formula, space group, case, functional, result, lab value
Ti₂P₃, #166, -, r²SCAN, volume 16.8 Å³ per atom, -
Zn₃Sc₂N₄, #194, "Vac_N× defect, N-rich", r²SCAN, formation energy 0.57 eV, -
ZnFe₅O₉, #2, -, r2SCAN+U, formation energy -1.60 eV per atom, -
Au₂Al₃Pb, #164, -, r²SCAN, density 9.04 g/cm³; energy above competing phases 28 meV/atom; cohesive energy 3.76 eV/atom; states at Fermi level 0.35 per eV per atom, -
K₄Hg₂PoSe, #166, -, r2SCAN+rVV10, shear modulus 11 GPa; Young's modulus 28 GPa, -
K₂Sc₄SnS₈, #12, -, r2SCAN+rVV10, volume 22.8 Å³ per atom, -
Cu₂ZnSiS₄, #11, -, r2SCAN+rVV10, density 3.95 g/cm³; energy above competing phases 64 meV/atom; cohesive energy 4.00 eV/atom, "Cu2ZnSiS4 (α, orthorhombic): density 3.94 g/cm³ (experimental density)"
Cu₂Ti₃O₈, #12, -, r2SCAN+U, calculated band gap 2.08 eV, -
NaLiGe, #166, -, r2SCAN+rVV10, net magnetic moment 0.00 μB per atom, -
KNa2Sc4Cu5Sn5, P3m1, -, r2SCAN+rVV10, mean surface energy of the equilibrium shape 0.38 J/m²; share of the equilibrium shape on its main form of face 75 %; flatness of the equilibrium shape 5.65; elongation of the equilibrium shape 1; sphericity of the equilibrium shape 0.58; formation energy of a 5 nm particle -0.307 eV per atom, -
La₄C₉, #220, -, r²SCAN, formation energy -0.26 eV per atom, -
SrLa₂Al₂TiO₉, #158, -, r²SCAN, density 6.02 g/cm³; energy above competing phases 7 meV/atom; cohesive energy 6.70 eV/atom, -
Mg₁₁Hg₄SnTe₁₆, #121, -, HSEsol, volume 33.9 Å³ per atom, -
AlB2-type HfB₂, -, -, r²SCAN, bulk modulus 257 GPa, "bulk modulus 282 GPa (powder, radial X-ray diffraction under pressure)"
BeS, Cc, -, r²SCAN, bulk modulus 83 GPa, BeS (F-43m): bulk modulus 105 GPa
Co₅Ge, #67, (203) face, r²SCAN, work function 4.44 eV, -